| Compound | Symmetry | System | Method | Result | measured |
|---|---|---|---|---|---|
| In2AsP | P-4m2 | element: In | a learned potential, harmonic, on a structure that the potential relaxed and DFT didn't | lowest zone-center optical phonon frequency (MLIP, imaginary shown as negative) 61 cm^-1; highest Γ-point phonon frequency without LO-TO splitting (machine-learning potential) 312 cm^-1; MLIP-predicted frequency of the softest cell-doubling mode (negative for an unstable mode) 45 cm^-1; MLIP minimum phonon frequency ω_min (negative if imaginary, otherwise 0) 0 cm^-1; MLIP maximum phonon frequency 336 cm^-1; first moment of the normalised phonon DOS from a machine-learned potential 181 cm^-1 | - |
| Sr3TiTaO7 | I4mm, tetragonal | - | a learned potential, harmonic, on a structure that the potential relaxed and DFT didn't | lowest zone-center optical phonon frequency (MLIP, imaginary shown as negative) 78 cm^-1; highest Γ-point phonon frequency without LO-TO splitting (machine-learning potential) 684 cm^-1; MLIP-predicted frequency of the softest cell-doubling mode (negative for an unstable mode) -37 cm^-1; MLIP minimum phonon frequency ω_min (negative if imaginary, otherwise 0) -37 cm^-1; MLIP maximum phonon frequency 852 cm^-1 | - |
| Hf5ZnSb3 | P63/mcm, hexagonal | - | a learned potential, harmonic, on a structure that the potential relaxed and DFT didn't | lowest zone-center optical phonon frequency (MLIP, imaginary shown as negative) 62 cm^-1; highest Γ-point phonon frequency without LO-TO splitting (machine-learning potential) 217 cm^-1; MLIP-predicted frequency of the softest cell-doubling mode (negative for an unstable mode) 45 cm^-1; MLIP minimum phonon frequency ω_min (negative if imaginary, otherwise 0) 0 cm^-1; MLIP maximum phonon frequency 221 cm^-1; first moment of the normalised phonon DOS from a machine-learned potential 134 cm^-1 | - |
| Ba2Pd7 | R-3m, rhombohedral | - | a learned potential, harmonic, on a structure that the potential relaxed and DFT didn't | lowest zone-center optical phonon frequency (MLIP, imaginary shown as negative) 47 cm^-1; highest Γ-point phonon frequency without LO-TO splitting (machine-learning potential) 247 cm^-1; MLIP-predicted frequency of the softest cell-doubling mode (negative for an unstable mode) 22 cm^-1; MLIP minimum phonon frequency ω_min (negative if imaginary, otherwise 0) 0 cm^-1; MLIP maximum phonon frequency 247 cm^-1; first moment of the normalised phonon DOS from a machine-learned potential 119 cm^-1 | - |
| magnesium metasilicate (MgSiO3) | P-1, triclinic | element: Mg | a learned potential, harmonic, on a structure that the potential relaxed and DFT didn't | lowest zone-center optical phonon frequency (MLIP, imaginary shown as negative) 96 cm^-1; highest Γ-point phonon frequency without LO-TO splitting (machine-learning potential) 1145 cm^-1; MLIP-predicted frequency of the softest cell-doubling mode (negative for an unstable mode) 52 cm^-1; MLIP minimum phonon frequency ω_min (negative if imaginary, otherwise 0) 0 cm^-1; MLIP maximum phonon frequency 1207 cm^-1; first moment of the normalised phonon DOS from a machine-learned potential 496 cm^-1 | MgSiO3 (R-3): highest zone-centre phonon 802 cm⁻¹ (powder, 293 K, Raman spectroscopy) |
| Ba3BiBr2 | Immm, orthorhombic | - | a learned potential, harmonic, on a structure that the potential relaxed and DFT didn't | lowest zone-center optical phonon frequency (MLIP, imaginary shown as negative) 43 cm^-1; highest Γ-point phonon frequency without LO-TO splitting (machine-learning potential) 124 cm^-1; MLIP-predicted frequency of the softest cell-doubling mode (negative for an unstable mode) 17 cm^-1; MLIP minimum phonon frequency ω_min (negative if imaginary, otherwise 0) 0 cm^-1; MLIP maximum phonon frequency 126 cm^-1; first moment of the normalised phonon DOS from a machine-learned potential 79 cm^-1 | - |
| In4PS3 | I4/mmm, tetragonal | - | a learned potential, harmonic, on a structure that the potential relaxed and DFT didn't | lowest zone-center optical phonon frequency (MLIP, imaginary shown as negative) 64 cm^-1; highest Γ-point phonon frequency without LO-TO splitting (machine-learning potential) 272 cm^-1; MLIP-predicted frequency of the softest cell-doubling mode (negative for an unstable mode) -63 cm^-1; MLIP minimum phonon frequency ω_min (negative if imaginary, otherwise 0) -63 cm^-1; MLIP maximum phonon frequency 272 cm^-1 | - |
| C49 TiSi2 | Cmcm | - | a learned potential, harmonic, on a structure that the potential relaxed and DFT didn't | lowest zone-center optical phonon frequency (MLIP, imaginary shown as negative) 194 cm^-1; highest Γ-point phonon frequency without LO-TO splitting (machine-learning potential) 468 cm^-1; MLIP-predicted frequency of the softest cell-doubling mode (negative for an unstable mode) 118 cm^-1; MLIP minimum phonon frequency ω_min (negative if imaginary, otherwise 0) 0 cm^-1; MLIP maximum phonon frequency 468 cm^-1; first moment of the normalised phonon DOS from a machine-learned potential 292 cm^-1 | - |
| Zr2Be2In | P4/mbm, tetragonal | - | a learned potential, harmonic, on a structure that the potential relaxed and DFT didn't | lowest zone-center optical phonon frequency (MLIP, imaginary shown as negative) 122 cm^-1; highest Γ-point phonon frequency without LO-TO splitting (machine-learning potential) 550 cm^-1; MLIP-predicted frequency of the softest cell-doubling mode (negative for an unstable mode) 85 cm^-1; MLIP minimum phonon frequency ω_min (negative if imaginary, otherwise 0) 0 cm^-1; MLIP maximum phonon frequency 550 cm^-1; first moment of the normalised phonon DOS from a machine-learned potential 271 cm^-1 | - |
| Y3HgSe2 | Immm, orthorhombic | - | a learned potential, harmonic, on a structure that the potential relaxed and DFT didn't | lowest zone-center optical phonon frequency (MLIP, imaginary shown as negative) 71 cm^-1; highest Γ-point phonon frequency without LO-TO splitting (machine-learning potential) 199 cm^-1; MLIP-predicted frequency of the softest cell-doubling mode (negative for an unstable mode) 38 cm^-1; MLIP minimum phonon frequency ω_min (negative if imaginary, otherwise 0) 0 cm^-1; MLIP maximum phonon frequency 200 cm^-1; first moment of the normalised phonon DOS from a machine-learned potential 135 cm^-1 | - |
| V6RhCu | Pm-3, cubic | - | a learned potential, harmonic, on a structure that the potential relaxed and DFT didn't | lowest zone-center optical phonon frequency (MLIP, imaginary shown as negative) 141 cm^-1; highest Γ-point phonon frequency without LO-TO splitting (machine-learning potential) 337 cm^-1; MLIP-predicted frequency of the softest cell-doubling mode (negative for an unstable mode) 99 cm^-1; MLIP minimum phonon frequency ω_min (negative if imaginary, otherwise 0) 0 cm^-1; MLIP maximum phonon frequency 337 cm^-1; first moment of the normalised phonon DOS from a machine-learned potential 206 cm^-1 | - |
| K2Fe2O(BO3)2 | P321, trigonal | - | a learned potential, harmonic, on a structure that the potential relaxed and DFT didn't | lowest zone-center optical phonon frequency (MLIP, imaginary shown as negative) 37 cm^-1; highest Γ-point phonon frequency without LO-TO splitting (machine-learning potential) 1338 cm^-1; MLIP-predicted frequency of the softest cell-doubling mode (negative for an unstable mode) -14 cm^-1; MLIP maximum phonon frequency 1344 cm^-1 | - |
| Ni2Ga | P63/mmc, hexagonal | - | a learned potential, harmonic, on a structure that the potential relaxed and DFT didn't | lowest zone-center optical phonon frequency (MLIP, imaginary shown as negative) -54 cm^-1; highest Γ-point phonon frequency without LO-TO splitting (machine-learning potential) 288 cm^-1; MLIP-predicted frequency of the softest cell-doubling mode (negative for an unstable mode) -45 cm^-1; MLIP minimum phonon frequency ω_min (negative if imaginary, otherwise 0) -54 cm^-1; MLIP maximum phonon frequency 309 cm^-1 | - |
| Y5N | R-3m, rhombohedral | - | a learned potential, harmonic, on a structure that the potential relaxed and DFT didn't | lowest zone-center optical phonon frequency (MLIP, imaginary shown as negative) 38 cm^-1; highest Γ-point phonon frequency without LO-TO splitting (machine-learning potential) 377 cm^-1; MLIP-predicted frequency of the softest cell-doubling mode (negative for an unstable mode) 22 cm^-1; MLIP minimum phonon frequency ω_min (negative if imaginary, otherwise 0) 0 cm^-1; MLIP maximum phonon frequency 403 cm^-1; first moment of the normalised phonon DOS from a machine-learned potential 167 cm^-1 | - |
| Li4Mn2Ti3V3O16 | P1 | - | a learned potential, harmonic, on a structure that the potential relaxed and DFT didn't | lowest zone-center optical phonon frequency (MLIP, imaginary shown as negative) 69 cm^-1; highest Γ-point phonon frequency without LO-TO splitting (machine-learning potential) 829 cm^-1; MLIP-predicted frequency of the softest cell-doubling mode (negative for an unstable mode) 46 cm^-1; MLIP minimum phonon frequency ω_min (negative if imaginary, otherwise 0) 0 cm^-1; MLIP maximum phonon frequency 830 cm^-1; first moment of the normalised phonon DOS from a machine-learned potential 402 cm^-1 | - |
| Ag2NiMnO4 | P2/c, monoclinic | - | a learned potential, harmonic, on a structure that the potential relaxed and DFT didn't | lowest zone-center optical phonon frequency (MLIP, imaginary shown as negative) 81 cm^-1; highest Γ-point phonon frequency without LO-TO splitting (machine-learning potential) 668 cm^-1; MLIP-predicted frequency of the softest cell-doubling mode (negative for an unstable mode) 27 cm^-1; MLIP minimum phonon frequency ω_min (negative if imaginary, otherwise 0) 0 cm^-1; MLIP maximum phonon frequency 691 cm^-1; first moment of the normalised phonon DOS from a machine-learned potential 339 cm^-1 | - |
| Ag2CdSnSeS3 | Cm, monoclinic | - | a learned potential, harmonic, on a structure that the potential relaxed and DFT didn't | lowest zone-center optical phonon frequency (MLIP, imaginary shown as negative) 30 cm^-1; highest Γ-point phonon frequency without LO-TO splitting (machine-learning potential) 353 cm^-1; MLIP-predicted frequency of the softest cell-doubling mode (negative for an unstable mode) 17 cm^-1; MLIP minimum phonon frequency ω_min (negative if imaginary, otherwise 0) 0 cm^-1; MLIP maximum phonon frequency 371 cm^-1; first moment of the normalised phonon DOS from a machine-learned potential 164 cm^-1 | - |
| stannic sulfide (SnS2) | I-42d, tetragonal | - | a learned potential, harmonic, on a structure that the potential relaxed and DFT didn't | lowest zone-center optical phonon frequency (MLIP, imaginary shown as negative) 80 cm^-1; highest Γ-point phonon frequency without LO-TO splitting (machine-learning potential) 367 cm^-1; MLIP-predicted frequency of the softest cell-doubling mode (negative for an unstable mode) 36 cm^-1; MLIP minimum phonon frequency ω_min (negative if imaginary, otherwise 0) 0 cm^-1; MLIP maximum phonon frequency 397 cm^-1; first moment of the normalised phonon DOS from a machine-learned potential 208 cm^-1 | SnS2 (P-3m1): highest zone-centre phonon 339 cm⁻¹ (single crystal, room-temperature far-infrared reflectivity) |
| TiTaSi | Fmmm, orthorhombic | - | a learned potential, harmonic, on a structure that the potential relaxed and DFT didn't | lowest zone-center optical phonon frequency (MLIP, imaginary shown as negative) 122 cm^-1; highest Γ-point phonon frequency without LO-TO splitting (machine-learning potential) 445 cm^-1; MLIP-predicted frequency of the softest cell-doubling mode (negative for an unstable mode) 68 cm^-1; MLIP minimum phonon frequency ω_min (negative if imaginary, otherwise 0) 0 cm^-1; MLIP maximum phonon frequency 449 cm^-1; first moment of the normalised phonon DOS from a machine-learned potential 243 cm^-1 | - |
| Ba3BiO | Pm-3m | - | a learned potential, harmonic, on a structure that the potential relaxed and DFT didn't | lowest zone-center optical phonon frequency (MLIP, imaginary shown as negative) 67 cm^-1; highest Γ-point phonon frequency without LO-TO splitting (machine-learning potential) 223 cm^-1; MLIP-predicted frequency of the softest cell-doubling mode (negative for an unstable mode) 20 cm^-1; MLIP minimum phonon frequency ω_min (negative if imaginary, otherwise 0) 0 cm^-1; MLIP maximum phonon frequency 288 cm^-1; first moment of the normalised phonon DOS from a machine-learned potential 107 cm^-1 | - |